Calculated properties

We ran RPBE on Cd3SnS2Se2 (P3m1, #156) (remark: without LO-TO splitting) and found that its highest zone-center phonon is 260 cm-1.
When wurtzite MgTe (+3% axial strain along [1-100] at fixed cross-section) is calculated with GGA-PBEsol (remark: without LO-TO splitting), the highest zone-center phonon is 251 cm-1.
When In2PSb (P-4m2) is calculated with PET-OMat-S (machine-learned potential) (remark: without LO-TO splitting), the highest zone-center phonon is 262 cm-1.
When HfSi2C3 (Cmc2_1, #36) is calculated with PET-OMAD-S (machine-learned potential) (remark: without LO-TO splitting), the highest zone-center phonon is 826 cm-1.
We ran GGA-PBEsol on a sheet of MoSSe (remark: without LO-TO splitting) and found that its highest zone-center phonon is 428 cm-1.
When delta′-NbN (P6_3/mmc, #194) (biaxially strained by +2% in the (0001) plane) is calculated with GGA-PBEsol (remark: without LO-TO splitting), the highest zone-center phonon is 644 cm-1.
We ran GGA-PBEsol on KH (Fm-3m) (remark: without LO-TO splitting) and found that its highest zone-center phonon is 482 cm-1.
When L12 PdCu3 (Pm-3m, #221) (+2% biaxial (111) strain at constant perpendicular cell length) is calculated with PET-OMAD-S (machine-learned potential) (remark: without LO-TO splitting), the highest zone-center phonon is 227 cm-1.
We ran GGA-PBE on NiAs-type ScTe (P6_3/mmc, #194) (biaxially strained by +1% in the (0001) plane) (remark: without LO-TO splitting) and found that its highest zone-center phonon is 214 cm-1.
We ran GFN1-xTB (tight binding) on ordered Sn0.5Ge0.3Si0.2 (Cm, #8) (remark: without LO-TO splitting) and found that its highest zone-center phonon is 369 cm-1.
When PtAl2 (P4/mmm, #123) is calculated with r2SCAN meta-GGA (remark: without LO-TO splitting), the highest zone-center phonon is 336 cm-1.
When Mg2CdZnO4 (P4mm) is calculated with MACE-MPA-0 (machine-learned potential) (remark: without LO-TO splitting), the highest zone-center phonon is 531 cm-1.
When Ge5Si (P-3m1, #164) (biaxially strained by -3% in the (0001) plane) is calculated with PET-OMAD-S (machine-learned potential) (remark: without LO-TO splitting), the highest zone-center phonon is 406 cm-1.
When L12 Ag3In (P = 5 GPa) is calculated with GGA-PBEsol (remark: without LO-TO splitting), the highest zone-center phonon is 176 cm-1.
When rock-salt ZnO (biaxially strained by -1.6% in the (001) plane) is calculated with GGA-PBEsol (remark: without LO-TO splitting), the highest zone-center phonon is 291 cm-1. As measured, unstrained ZnO (P63mc) has a highest zone-centre phonon of 551.7 cm⁻¹ (single crystal, 10 K, inelastic neutron scattering).
We ran GGA-PBE on t-ZrO2 (-4.5% biaxial (100) strain at constant perpendicular cell length) (remark: without LO-TO splitting) and found that its highest zone-center phonon is 704 cm-1. When unstrained ZrO2 (tetragonal, P42/nmc) is measured, the highest zone-centre phonon is 648 cm⁻¹ (powder, Raman spectroscopy).